formula	symmetry	system	method	remark	result	observed
BiSb3Se2Te4	Cm	-	r2SCAN+D3(BJ)	doubtful: the gap is so narrow that the bands may be inverted	electron band mass 0.09 m₀	-
WMoS4	R3m	-	DFT-LDA	-	calculated maximum bandgap in the neighbourhood of the Fermi energy 0.737 eV; calculated ε(lowest unoccupied) − ε(highest occupied) 0.737 eV	Mo0.5W0.5S2 (R3m): band gap 2.2 eV (nanostructure, 1 layer, 295 K, scanning tunnelling spectroscopy)
Cd2SSe	R3m	(11-20)-oriented surface, film thickness 8.4 Å	HSE06@PBE	-	EA 4.1 eV	-
NbBiY2O7	Imma	-	GGA-PBE	-	cell volume per atom 14 A^3/atom	-
SrCa3	Pm-3m	-	DFT-LDA	-	cell volume per atom 40 A^3/atom	-
CrSeTe	P3m1	sheet, 3 layers thick	r²SCAN	-	DOS near E_F (about ±0.2 eV) 0.416 states/eV per atom; spin polarization around the Fermi energy 46.31 %; largest single-site spin moment (m_max) 2.738 Bohr magnetons	-
PbSn2Si	Pmm2	Sn-site In (In_Sn) (next to 2 Pb and 2 Sn), 12.5% In doping	PBEsol+D3(BJ)	-	DOS near E_F (about ±0.4 eV) 0.245 states/eV per atom	-
Ge	I4/mmm	(100)-oriented surface, 10.3 Å thick hydrogen-passivated film	GGA-PBE	-	EA 3.8 eV	-
In8P3As5	P2	-	DFT-LDA	-	calculated ε(lowest unoccupied) − ε(highest occupied) 0.000 eV	-
CdZn3O4	P3m1	(11-20) surface, 5.0 Å film	PBEsol+D3	doubtful: it includes the strain energy of another functional's geometry	specific surface energy 1.3 J/m^2	-
LiIO3	P3	I-site Sn (Sn_I), 1 out of 6	r²SCAN	-	lattice parameter along the a axis 5.330 Å; c-axis length 4.841 Å; mean distance between the dopant and its 3 nearest neighbours 2.031 Å; atomic volume change ΔΩ/Ω_0 -9.523 %	-
rock-salt AlN	-	(110)-oriented surface, film thickness 10.0 Å	GGA-PBEsol	-	specific surface energy 3.4 J/m^2	-
AlGaInN3	P3m1	neutral Ga monovacancy (V_Ga) (site 2 of 2), 36-atom simulation cell	GGA-PBEsol	-	mean outward relaxation of the nearest neighbours around the defect 0.240 Å; maximum host-atom displacement 0.338 Å	-
4H-SiC	P6_3mc	(10-10)-oriented surface, 8.0 Å thick hydrogen-passivated film	BLYP	-	calculated band gap 3.0 eV	bulk SiC (4H, P63mc): band gap 3.27 eV (indirect)
WTaCN	Pmm2	neutral W monovacancy (V_W), 32-atom cell, chemical potentials of the pure elements	SevenNet-l3i5 (machine-learned potential)	-	formation energy 2.0 eV	-
NiWO4	P2/c	(001) surface, 7.4 Å film	revPBE	-	largest single-site spin moment (m_max) 1.587 Bohr magnetons	-
Pd2Sb2TeSe	P2_1	-	GGA-PBE	-	DOS near E_F (about ±0.4 eV) 0.427 states/eV per atom	-
Nb2O5	Pmmn	(010)-oriented surface, film thickness 19.3 Å	DFT-LDA	-	EA 5.1 eV	Nb2O5 (phase not stated): electron affinity 4.25 eV (from conduction band minimum versus vacuum)
CaF2-type CoSi2	-	(111)-oriented surface, film thickness 9.2 Å	GGA-PBE	-	DOS near E_F (about ±0.2 eV) 0.673 states/eV per atom	-
Pb3S2Se	P-3m1	-	PET-OMat-S (machine-learned potential)	without LO-TO splitting	highest-frequency Γ mode without LO–TO splitting 215 cm-1	-
marcasite FeTe2	-	(001)-oriented surface, film thickness 9.6 Å	optB88-vdW	-	DOS near E_F (about ±0.2 eV) 0.522 states/eV per atom; spin polarization around the Fermi energy -73.43 %; largest single-site spin moment (m_max) 2.120 Bohr magnetons	-
MgY2	R32	neutral Y vacancy (next to 6 Mg and 6 Y), 24-atom cell, Y-rich	GGA-PBEsol	-	formation energy 1.4 eV	-
Ga2NP	P3m1	(11-20)-oriented surface, film thickness 3.6 Å	MACE-MPA-0 (machine-learned potential)	-	specific surface energy 0.3 J/m^2	-
Sn2Ge4Se3Te3	Cm	(010)-oriented surface, film thickness 18.8 Å	SevenNet-l3i5 (machine-learned potential)	-	specific surface energy 0.3 J/m^2	-